{"compound": "FePb2TaO6", "space_group": "Pmna, #53", "lab value": "FePb2TaO6 (alloy, R3m): ordered moment 3.08 μB (for Fe, 10 K, neutron powder diffraction)", "method": "DFT (PBEsol)", "remark": "not the ground state", "DOS within ~0.4 eV of E_F [states/eV per atom]": 0.250, "spin polarization ratio near the Fermi energy [%]": -40.89, "largest local spin magnetic moment μ_spin [μ_B]": 3.309}
{"compound": "Sr3TiRuO7", "space_group": "I4mm, #107", "system": "(110) in-plane biaxial strain of -4.5%, no out-of-plane cell relaxation", "method": "DFT (PBEsol)", "DOS within ~0.4 eV of E_F [states/eV per atom]": 0.258, "spin polarization ratio near the Fermi energy [%]": 2.94, "strain energy [meV atom⁻¹]": 68.67, "average in-plane stress (tensile positive) [GPa]": -21.33}
{"compound": "WVMo2O8", "space_group": "Pmmm, #47", "method": "r2SCAN meta-GGA", "DOS within ~0.4 eV of E_F [states/eV per atom]": 0.389, "spin polarization ratio near the Fermi energy [%]": 22.02}
{"compound": "SrSiAs", "space_group": "R3, #146", "method": "AM05", "DOS within ~0.4 eV of E_F [states/eV per atom]": 0.411}
{"compound": "MnNi2Si", "space_group": "Pm-3m, #221", "method": "DFT (PBEsol)", "remark": "not the ground state; doubtful: the average over energy may be far from the value at the Fermi level itself, and can even change the other way", "DOS within ~0.4 eV of E_F [states/eV per atom]": 0.703}
{"compound": "NbWO4", "space_group": "P21/c, #14", "system": "pressurized to 6 GPa", "method": "DFT (PBE)", "DOS within ~0.4 eV of E_F [states/eV per atom]": 0.908}
{"compound": "CdGeAs2 (cadmium germanium arsenide)", "space_group": "Amm2, #38", "method": "DFT (PBE)", "DOS within ~0.4 eV of E_F [states/eV per atom]": 0.288, "energy relative to the I-42d ordering [meV atom⁻¹]": 84.05}
{"compound": "Nb4RuAlC2", "space_group": "P-3m1, #164", "system": "shear strain of +2.25% between the [0001] and [11-20] directions", "method": "r2SCAN meta-GGA", "DOS within ~0.4 eV of E_F [states/eV per atom]": 0.471, "strain energy [meV atom⁻¹]": 1.823, "σ_shear [GPa]": 1.799}
{"compound": "RuNb2CN2", "space_group": "C2/m, #12", "system": "pressurized to 8 GPa", "method": "PBE+rVV10L", "DOS within ~0.4 eV of E_F [states/eV per atom]": 0.426}
{"compound": "TiTaNbCo9", "space_group": "P4mm", "system": "+3% biaxial strain in the (110) plane", "method": "DFT (PBEsol)", "DOS within ~0.4 eV of E_F [states/eV per atom]": 1.243, "strain energy [meV atom⁻¹]": 30.86, "average in-plane stress (tensile positive) [GPa]": 14.04}
{"compound": "rhombohedral Bi", "space_group": "R-3m", "method": "DFT (PBEsol)", "remark": "doubtful", "DOS within ~0.4 eV of E_F [states/eV per atom]": 0.169}
{"compound": "BiSbS2", "space_group": "P3m1", "method": "PBE+D3", "DOS within ~0.4 eV of E_F [states/eV per atom]": 0.116}
{"compound": "AuCuSn2", "space_group": "P-31m, #162", "system": "uniaxial strain ∥ [1-100]: -1.2%", "method": "DFT (PBEsol)", "DOS within ~0.4 eV of E_F [states/eV per atom]": 0.341, "strain energy [meV atom⁻¹]": 0.642, "axial stress under uniaxial loading (tensile positive) [GPa]": -0.718}
{"compound": "Si3Sb4", "space_group": "Fd-3m", "method": "MS2", "DOS within ~0.4 eV of E_F [states/eV per atom]": 0.576}
{"compound": "CdSnS2", "space_group": "I4/mcm, #140", "method": "WC", "DOS within ~0.4 eV of E_F [states/eV per atom]": 0.340}
{"compound": "Mn2Ni3Zn", "space_group": "P4/mmm", "method": "vdW-DF2", "DOS within ~0.4 eV of E_F [states/eV per atom]": 0.637, "spin polarization ratio near the Fermi energy [%]": -31.93, "largest local spin magnetic moment μ_spin [μ_B]": 3.435}
{"compound": "LiAg2Sn", "space_group": "Pm-3m, #221", "method": "r2SCAN meta-GGA", "remark": "doubtful", "DOS within ~0.4 eV of E_F [states/eV per atom]": 0.203, "energy relative to the Fm-3m ordering [meV atom⁻¹]": 76.07}
{"compound": "ordered Hf0.125Ti0.875N", "space_group": "P2/m, #10", "system": "-0.5% (100) biaxial strain", "method": "r2SCAN meta-GGA", "DOS within ~0.4 eV of E_F [states/eV per atom]": 0.400, "strain energy [meV atom⁻¹]": 1.008, "average in-plane stress (tensile positive) [GPa]": -3.154}
{"compound": "ordered Hf0.25Ti0.75Si2", "space_group": "Amm2, #38", "system": "shear strain of +6.75% between the [100] and [010] directions", "method": "r2SCAN+rVV10", "DOS within ~0.4 eV of E_F [states/eV per atom]": 0.266}
{"compound": "InBiGaAlSb4", "space_group": "Aem2, #39", "method": "DFT (PBEsol)", "DOS within ~0.4 eV of E_F [states/eV per atom]": 0.265}
{"compound": "Sb4NI", "space_group": "P3m1", "system": "on the lattice of As4NI", "method": "rev-vdW-DF2", "remark": "doubtful", "DOS within ~0.4 eV of E_F [states/eV per atom]": 0.413}
{"compound": "Nb3VC3Si", "space_group": "P3m1, #156", "method": "DFT (PBEsol)", "DOS within ~0.4 eV of E_F [states/eV per atom]": 0.491}
{"compound": "Sn2Si4C5Ge", "space_group": "P3m1, #156", "system": "+2.4% (10-10) biaxial strain", "method": "DFT (PBEsol)", "DOS within ~0.4 eV of E_F [states/eV per atom]": 0.166, "strain energy [meV atom⁻¹]": 14.29, "average in-plane stress (tensile positive) [GPa]": 7.122}
{"compound": "NbW3S8", "space_group": "Pmm2", "method": "rev-vdW-DF2", "DOS within ~0.4 eV of E_F [states/eV per atom]": 0.234}
{"compound": "MoReS3Se", "space_group": "Pmm2", "system": "-1.6% biaxial strain in the (010) plane", "method": "rev-vdW-DF2", "DOS within ~0.4 eV of E_F [states/eV per atom]": 0.400, "strain energy [meV atom⁻¹]": 5.565, "average in-plane stress (tensile positive) [GPa]": -3.091}
{"compound": "Au2In3Sn", "space_group": "R-3m, #166", "system": "R-3m-type order, 50% pairs of dissimilar atoms", "method": "r2SCAN+SOC", "DOS within ~0.4 eV of E_F [states/eV per atom]": 0.307}
{"compound": "MoSi3C4", "space_group": "P3m1, #156", "method": "GFN1-xTB (tight binding)", "remark": "doubtful: the average over energy may be far from the value at the Fermi level itself, and can even change the other way", "DOS within ~0.4 eV of E_F [states/eV per atom]": 0.354}
{"compound": "Hf4Ti3N7", "space_group": "C2/m", "system": "+2% uniaxial strain along [010]", "method": "r2SCAN meta-GGA", "DOS within ~0.4 eV of E_F [states/eV per atom]": 0.379, "strain energy [meV atom⁻¹]": 5.543, "axial stress under uniaxial loading (tensile positive) [GPa]": 8.054}
{"compound": "CrReCo2P2", "space_group": "Pmn21", "method": "DFT (PBE)", "remark": "doubtful: the average over energy may be far from the value at the Fermi level itself, and can even change the other way", "DOS within ~0.4 eV of E_F [states/eV per atom]": 0.796}
{"compound": "MoTiSe3Te", "space_group": "P21/m, #11", "system": "uniaxial strain ∥ [100]: -1%", "method": "DFT-LDA", "DOS within ~0.4 eV of E_F [states/eV per atom]": 0.352, "strain energy [meV atom⁻¹]": 0.849, "axial stress under uniaxial loading (tensile positive) [GPa]": -1.391}
{"compound": "HfZrMo4N6", "space_group": "P3m1, #156", "system": "+1.6% (0001) biaxial strain", "method": "DFT (PBE)", "DOS within ~0.4 eV of E_F [states/eV per atom]": 0.413, "strain energy [meV atom⁻¹]": 8.848, "average in-plane stress (tensile positive) [GPa]": 8.037}
{"compound": "CrNbN2", "space_group": "P-6m2, #187", "system": "magnetic ordering: ferromagnetic", "method": "DFT (PBE)", "DOS within ~0.4 eV of E_F [states/eV per atom]": 0.589, "spin polarization ratio near the Fermi energy [%]": 43.72, "largest local spin magnetic moment μ_spin [μ_B]": 0.641}